HSE06 predicts that VWN2 (P-62m) has a DOS near EF (about ±0.4 eV) of 0.387 states/eV per atom.
HISS predicts that MgLu3O (Pm-3m) has a DOS near EF (about ±0.4 eV) of 0.489 states/eV per atom, a Hill-averaged shear modulus GH of 54.93 GPa, an isotropic Young's modulus in the Voigt–Reuss–Hill (VRH) scheme of 133.0 GPa, a highest phonon frequency at q = 0 for the cell used in the calculation of 353.8 cm^-1, a Poisson's ratio from the Hill-averaged bulk and shear moduli of 0.211 and a longitudinal sound velocity vl (polycrystalline) of 4.095 km/s.
WC gives Hf4RhAu (P4/mmm) a DOS near EF (about ±0.4 eV) of 0.629 states/eV per atom.
PBEsol+D3(BJ) gives Ag2C (Fm-3m) a DOS near EF (about ±0.4 eV) of 0.540 states/eV per atom.
r²SCAN gives ZrNi3 (Fmmm) a DOS near EF (about ±0.4 eV) of 0.828 states/eV per atom and a highest phonon frequency at q = 0 for the cell used in the calculation of 249.3 cm^-1.
r²SCAN predicts that Ba2SrLa3Ca6 (I4mm) (+3% biaxial strain in the (110) plane, other dimensions held) has a DOS near EF (about ±0.4 eV) of 1.472 states/eV per atom, a strain-induced change in total energy of 8.474 meV per atom and a mean in-plane stress σ∥ (positive = tensile) of 0.934 GPa.
GGA-PBEsol gives Ca3MgCu2 (P4/mmm) a DOS near EF (about ±0.4 eV) of 0.731 states/eV per atom and a highest phonon frequency at q = 0 for the cell used in the calculation of 209.5 cm^-1.
Experimentally, Mn3Sn (P63/mmc) has an ordered moment of 2.54 μB (single crystal, for Mn, single-crystal neutron diffraction at 300 K). LDA gives Mn3Sn (P4mm) a DOS near EF (about ±0.4 eV) of 1.050 states/eV per atom and a largest single-site spin moment (m_max) of 1.940 μ_B.